Computed values

| crystal | symmetry | case | functional | remark | result | expt. |
|---|---|---|---|---|---|---|
| PbSiC2 | P6_3mc | - | DFT (PBEsol) | - | calculated band gap 0.72 eV | - |
| Ag9In2Sn | P2/m | - | DFT (r2SCAN) | - | volume 18.5 Å³/atom | - |
| TiSiO4 (titanium orthosilicate) | P2 | - | DFT (r2SCAN) | doubtful | hole mass (harmonic mean over directions) 2.438 m_e | - |
| CdMg2ZnO4 | Pm | [010], [001] shear strain component = +3.38% | HSE06@PBE | - | calculated band gap 2.96 eV | - |
| β-Si3N4 | P63/m | - | MACE-MPA-0+D3(BJ) (machine-learned potential) | - | volume 10.4 Å³/atom | volume = 10.39 Å³/atom (200 K, diffraction) |
| In2TeSe | R3m | - | PBEsol+D3(BJ) | - | formation energy -0.30 eV/atom | - |
| LiNa2CuSe2 | P-6m2 | - | PET-OMAD-S (machine-learned potential) | - | elastic constant C44 16.14 GPa | - |
| M'-yttrium tantalate | P2/c | -2.25% (001) biaxial strain, out-of-plane dimension fixed | DFT (PBEsol) | - | electron effective mass 1.70 m_e | - |